Computed values

According to GGA-PBEsol, NaAuF₄ (sodium tetrafluoroaurate) [No. 140] (biaxial ε∥ = -1%, (110) plane) has a calculated minimum direct band gap of 1.746 eV.
At the LDA level, HfCl4 [P2/c] (remark: doubtful: the differences between the cells may be largely numerical noise or rounding) shows a mh* (harmonic average over directions) of 1.570 m0.
At the GGA-PBEsol level, LuNbO₄ (lutetium niobate) [No. 13] (using the InNbO₄ cell parameters) shows a calculated minimum direct band gap of 3.739 eV.
According to GGA-PBE, TaW₂Mo [No. 10] has a formation energy from the elements of -0.08 eV atom⁻¹.
According to MACE-MPA-0 (machine-learned potential), InGa₂AlS₆ [No. 146] has a bulk modulus of 82 GPa.
At the GGA-PBEsol level, Ge₃Si₂C [No. 156] (biaxial ε∥ = +1%, (11-20) plane) shows a cell volume per atom of 18.5 A^3/atom.
At the HSE level, LaBiAl₂O₆ [No. 155] (strained +2.25% in shear between [1-100] and [0001]) (remark: doubtful: the cells may differ in a second way, such as a distortion that only some of them made, so their differences needn't come from the stated change) shows a calculated minimum direct band gap of 4.222 eV.
At the GGA-PBEsol level, ordered W₀.₂₅Mo₀.₇₅ [No. 10] (remark: without LO-TO splitting) shows a top zone-centre optical mode of 265 cm-1.
At the GGA-PBEsol level, MgZr₂O₅ [No. 63] (biaxial ε∥ = +1.5%, (001) plane) shows a longest Mg bond length in the first coordination shell of 2.251 Å and a lattice strain perpendicular to the (001) planes of -1.002 %.
According to SevenNet-0 (machine-learned potential), NaSnN [No. 186] has a cell volume per atom of 18.0 A^3/atom. When NaSnN (P63mc) is measured, the volume is 17.44 Å³/atom (220 K, diffraction).
At the PBE+D3(BJ) level, WMoS3Te [P3m1] (+3% biaxial strain in the (0001) plane) shows a minimum optical phonon frequency ω_min at the Γ point (imaginary modes negative) of 31.46 cm-1.
At the revTPSS level, Pb₂HfNbO₆ [No. 123] (P4/mmm chemical order, 67% hetero-pairs) (remark: doubtful: it includes the strain energy of another functional's geometry) shows a total-energy difference E − E(ordered Fm-3m) of -1.244 meV atom⁻¹.